DFT results

formula & space group & measured & functional & remark & formation energy [eV atom⁻¹] \\
\hline
rutile zinc difluoride & P4₂/mnm & formation enthalpy = -764.4 kJ/mol (298 K, fluorine bomb calorimetry) & revPBE & - & -2.19 \\
cubic tricobalt tetraoxide & - & formation enthalpy = -891 kJ/mol & optB86b-vdW & - & -1.18 \\
rock-salt CoO & Fm-3m & formation enthalpy = -239.3 kJ/mol (cubic, 298 K) & PBE+D3 & D3 may have made this false & -0.64 \\
tetragonal Nd₁₀OSe₁₄ & I4₁/acd & - & r2SCAN+rVV10 & - & -2.32 \\
cubic TiCu₃LiS₄ & P4̄3m & - & GGA-PBEsol & - & -0.86 \\
orthorhombic molybdenum hemicarbide (Mo₂C) & Pbcn & formation enthalpy = -52.3 kJ/mol (orthorhombic, 298 K) & PBE0 & - & -0.12 \\
orthorhombic Ho₂Ba₃P₄S₁₆ & Pbcn & - & rev-vdW-DF2 & - & -1.25 \\
BaSrTi2O6 & Fm-3m & - & GGA-PBEsol & - & -3.23 \\
orthorhombic caesium sulphate (Cs₂SO₄) & Pnma & formation enthalpy = -339.38 kcal/mol, or -2.1024 eV/atom (II, single crystal) & optB86b-vdW & - & -2.01 \\
pyrite-type osmium ditelluride & - & - & RPBE & - & 0.01 \\
monoclinic chromium tetraphosphide (CrP₄) & C2/c & - & optB88-vdW & - & -0.29 \\
orthorhombic aluminum oxide chloride (AlOCl) & Pmmn & formation enthalpy = -794.8 kJ/mol (powder, 298 K, solution calorimetry) & GGA-PBE & - & -2.35 \\